Computed values

crystal	space group	case	method	cell volume per atom [Å3/atom]	lab value
V9Ge2Si	P-4m2, No. 115	-	PBE	13	-
AlWMo	Imm2	at 4 GPa	EAM (force field)	17	-
Ag2PdH4	I4/mmm, No. 139	-	PBEsol	10	-
PtTl4	Im-3m	-	LAK	35	-
BaHfS3 (barium hafnium sulfide)	I4/mcm, No. 140	-	MACE-MPA-0 (machine-learned potential)	25	-
TaVO5	I4mm, No. 107	under 4 GPa pressure	vdW-DF-C09	16	TaVO5 (Pnma) at ambient pressure: volume 16.19 Å³/atom (diffraction)
BAlN2	P-4m2, No. 115	(001) biaxial strain, ε = -0.5%	PBEsol	8	-
Sn5ZnO6	Pmm2, No. 25	[010] axis strained uniaxially by +1%	PET-OMat-S+D3(BJ) (machine-learned potential)	17	-
MgFBr	P6_3/mmc, No. 194	-	LAK	23	-
ordered AlP0.5As0.5	R3m, No. 160	(11-20) biaxial strain, ε = -2.4%	PET-OMAD-S+D3(BJ) (machine-learned potential)	20	-
ScCu2PS2	I4/mmm	-3% uniaxial strain along [100]	PBEsol	18	-
In2GaAl3P6	Cm, No. 8	[010] axis strained uniaxially by -1%	GFN1-xTB (tight binding)	23	-